VMoF6 (R-3) / r²SCAN+rVV10 / volume per atom 12.6 Å3/atom
Pd(CN)₂ (No. 43) / r²SCAN+rVV10 / volume per atom 17.0 Å3/atom
Ta₄Ni₅Ge₅ (No. 82) / r²SCAN+rVV10 / volume per atom 16.0 Å3/atom
orthorhombic potassium tetrathioantimonate / r²SCAN / volume per atom 29.4 Å3/atom; vs observed: volume 29.12 Å³/atom (diffraction)